Calculated properties

Sr₂ZnSn₂OS₆ (P4̄2₁m) was studied in r2SCAN, where its atomic volume equals 25.0 Å³ per atom.
SrFe₁₂O₁₉ (P6₃/mmc) was studied in r2SCAN (remark: without LO-TO splitting), where its highest phonon wavenumber at q = 0 (without LO–TO splitting) equals 700 cm-1. When SrFe12O19 (hexagonal M-type hexaferrite, P63/mmc) is measured, the highest zone-centre phonon is 734 cm⁻¹ (film, 300 K, Raman).
α-Ca was studied in revPBE+D3, where its elastic modulus C33 equals 22.5 GPa, its elastic modulus C44 equals 13.9 GPa and its elastic modulus C66 equals 13.9 GPa. When it is measured, the C44 is 16.3 GPa (inelastic neutron scattering).
Within HSE06, ZrCl₄ (P2/c) is found to have an E_form of -1.98 eV atom⁻¹. As measured, it has a formation enthalpy of -982 kJ/mol, or -2.04 eV/atom (298 K).